First-principles data

## gray Se, neutral vacancy (Va_{Se}), 27-atom cell, from the pure elements
r2SCAN+D3(BJ) results
formation energy: 1.43 eV

## S6 Sn2 Ti1, antimony-for-tin substitution (Sb_{Sn}) in a sheet, 1 in 6
GGA-PBE results
remark: doubtful
net spin moment of the cell: 0.500 μB
largest spin moment on one atom: 0.057 μB

## Ba1 Pt1 Si3 (space group I4mm)
GGA-PBEsol results
lattice constant a: 4.384 Å
lattice constant c: 9.978 Å
density: 7.217 g/cm³
mean distance to the nearest neighbour: 2.623 Å
shortest distance between two atoms: 2.445 Å
experimental value: a = 4.409 Å (X-ray powder diffraction)

## Mg2Zn2Si4P3N5 (space group P1)
SevenNet-l3i5 (machine-learned potential) results
formation energy: -0.66 eV/atom